{"formula": "rock-salt RbBr", "sg": "Fm-3m", "case": "on the r2SCAN+rVV10 structure", "xc": "HSE06 hybrid DFT", "calculated bandgap energy [eV]": 5.5, "measured": "band gap 7.4 eV (rocksalt)"}
{"formula": "AgBiP2S6", "sg": "#2", "xc": "DFT (PBE)", "remark": "it relaxed far from the starting structure", "formation energy from the elements [eV per atom]": -0.3}
{"formula": "ThCr2Si2-type LaPd2As2", "xc": "rev-vdW-DF2", "formation energy from the elements [eV per atom]": -0.9}
{"formula": "sulvanite Cu3NbSe4", "sg": "#215", "xc": "r2SCAN+D3", "calculated minimum direct energy gap [eV]": 1.96, "measured": "smallest direct gap 2.45 eV (powder, optical absorption)"}
{"formula": "AgAsSe2", "sg": "#166", "xc": "r2SCAN meta-GGA", "calculated minimum direct energy gap [eV]": 0.93, "measured": "AgAsSe2 (rocksalt (B1), Fm-3m): band gap 0.9 eV"}
{"formula": "Ca5(BO3)3F", "sg": "#8", "xc": "RPBE", "formation energy from the elements [eV per atom]": -2.9}
{"formula": "LaNi12B6", "sg": "Cmc21", "xc": "optB86b-vdW", "a-axis length [Å]": 9.569, "b-axis lattice constant [Å]": 7.377, "unit-cell parameter c [Å]": 11.036, "measured": "a = 9.598, b = 7.414, c = 11.075 Å (diffraction, on the paper's own axes)"}
{"formula": "perovskite NaMgF3", "sg": "#62", "xc": "PBE+D3", "elastic constant C33 [GPa]": 120, "elastic constant C44 [GPa]": 39.2, "elastic constant C66 [GPa]": 44.1}
{"formula": "L12 ZrRh3", "sg": "#221", "xc": "r2SCAN meta-GGA", "longitudinal elastic wave velocity [km s⁻¹]": 5.97, "transverse sound speed cT [km s⁻¹]": 3.31, "TD [K]": 441, "measured": "Debye temperature 436 K (calorimetric)"}
{"formula": "CuSiO3·H2O", "sg": "R-3", "xc": "HSE06 hybrid DFT", "Cu spin moment [μ_B]": 0.78}
{"formula": "gahnite (ZnAl2O4)", "xc": "HSE06+D3", "remark": "the highest of several", "zone-centre longitudinal optic mode frequency [cm^-1]": 855}
{"formula": "orthorhombic Sb2Se3", "xc": "r2SCAN+D4", "a-axis length [Å]": 12.098, "b-axis lattice constant [Å]": 3.989, "unit-cell parameter c [Å]": 11.634, "measured": "a = 11.68, b = 3.98, c = 11.58 Å (diffraction, on the paper's own axes)"}
{"formula": "Heusler Mn2VAl", "xc": "r2SCAN+rVV10", "a-axis length [Å]": 6.032, "measured": "a = 5.874 Å (L21, 298 K)"}
{"formula": "chalcopyrite CuGaSe2", "xc": "DFT-LDA", "isotropic shear modulus [GPa]": 33.4, "Young's modulus (isotropic average) [GPa]": 87.7, "aggregate Poisson's ratio": 0.312, "elastic constant C11 [GPa]": 106, "elastic constant C12 [GPa]": 64.2, "elastic constant C13 [GPa]": 64.0}
{"formula": "NbBr5", "sg": "P-1", "case": "on the r2SCAN+rVV10 structure", "xc": "HSE06 with spin-orbit coupling", "calculated minimum direct energy gap [eV]": 2.36}
{"formula": "cubic Laves phase HfV2", "xc": "r2SCAN, corrected for spin-orbit coupling", "formation energy from the elements [eV per atom]": 0.0}
{"formula": "spinel CoCr2O4", "sg": "Fd-3m", "xc": "DFT (PBEsol)", "a-axis length [Å]": 8.217, "measured": "a = 8.319 Å (spinel)"}
{"formula": "RbH2PO4", "sg": "#122", "xc": "vdW-DF3-opt2", "formation energy from the elements [eV per atom]": -1.9, "measured": "formation enthalpy -1562.9 kJ/mol (298 K)"}
{"formula": "β-CdP2", "xc": "DFT-LDA", "calculated minimum direct energy gap [eV]": 1.49, "measured": "band gap 2.02 eV (single crystal, 293 K)"}
{"formula": "rock-salt CaSe", "sg": "#225", "xc": "B3LYP", "remark": "without LO-TO splitting", "highest-frequency Γ mode without LO–TO splitting [cm^-1]": 164, "measured": "highest zone-centre phonon 168 cm⁻¹ (single crystal, infrared reflection)"}
{"formula": "wurtzite GaN", "xc": "HSE06 hybrid DFT", "formation energy from the elements [eV per atom]": -0.6, "measured": "formation enthalpy -160 kJ/mol (298 K, thermochemical tables)"}
{"formula": "rock-salt KBr", "sg": "#225", "xc": "DFT (PBE)", "highest Γ-point phonon frequency including LO-TO splitting [cm^-1]": 151, "zone-centre longitudinal optic mode frequency [cm^-1]": 151, "measured": "zone-centre LO phonon 167 cm⁻¹ (NaCl structure, 90 K, inelastic neutron scattering)"}
{"formula": "orthorhombic Al2W3O12", "xc": "B3LYP", "elastic constant C33 [GPa]": 150, "elastic constant C44 [GPa]": 51.4, "elastic constant C66 [GPa]": 39.8}
{"formula": "spinel ZnFe2O4", "sg": "Fd-3m", "xc": "BEEF-vdW", "a-axis length [Å]": 8.547, "measured": "a = 8.44 Å (normal spinel, 298 K)"}